Computed values

Calculations on BaO6PbTi2 (Amm2) (+2.4% uniaxial strain along [010]) with GGA-PBEsol yield a volume of 12.7 Å³/atom.

Calculations on Ca3LaPd4 (P4/mmm) with GGA-PBEsol yield a volume of 21.7 Å³/atom.

With r²SCAN, we obtain for BaPbHf2O6 (Pmm2) a volume of 14.3 Å³/atom.

With vdW-DF-cx, we obtain for Mg2CdZnO4 (P3m1) (-1.2% biaxial strain in the (0001) plane) a volume of 13.1 Å³/atom.

With r²SCAN+D3(BJ), we obtain for AsGeZr3 (Cmcm) a volume of 20.9 Å³/atom.

Calculations on Ba2CuO3 (Immm) (+2.4% biaxial strain in the (001) plane) with LDA yield a volume of 16.7 Å³/atom.

Calculations on PtS6Sn2 (P-3m1) with vdW-DF-C09 (remark: doubtful: it relaxed to a cell whose proportions differ from the given one's by over 8%) yield a volume of 20.5 Å³/atom.

With LDA, we obtain for tin(II) bromide (SnBr2) (Pnma) (+3% uniaxial strain along [001]) a volume of 29.1 Å³/atom.

With PET-MAD-S 1.6 (machine-learned potential), we obtain for Nb5Sn (Cmmm) a volume of 18.6 Å³/atom.

Calculations on Nb2BiS6 (C2/m) (-1% biaxial strain in the (001) plane) with PET-MAD-S 1.6 (machine-learned potential) yield a volume of 23.6 Å³/atom.

With LDA, we obtain for Al2Zr3 (P4/mbm) (at 10 GPa) a volume of 18.1 Å³/atom.

With GGA-PBEsol, we obtain for wurtzite-kesterite Ag2S4SiZn (+1.5% uniaxial strain along [001]) a volume of 20.3 Å³/atom.

Calculations on As2Sb2Te3 (Pm) (at 6 GPa) with r²SCAN+D3(BJ) yield a volume of 25.8 Å³/atom.

In experiments on C46H54Si2 (P-1) at ambient pressure, the volume is 9.48 Å³/atom (123 K, diffraction). With r²SCAN+D3(BJ), we obtain for C46H54Si2 (P-1) (at 2 GPa) a volume of 8.1 Å³/atom.

Calculations on Sc2Ti2O7 (Fd-3m) with MACE-MPA-0 (machine-learned potential) yield a volume of 10.9 Å³/atom.

Measurements on NiO (Fm-3m) find a volume of 9.12 Å³/atom (diffraction). Calculations on rocksalt nickel oxide with revTPSS (remark: not the ground state) yield a volume of 9.2 Å³/atom.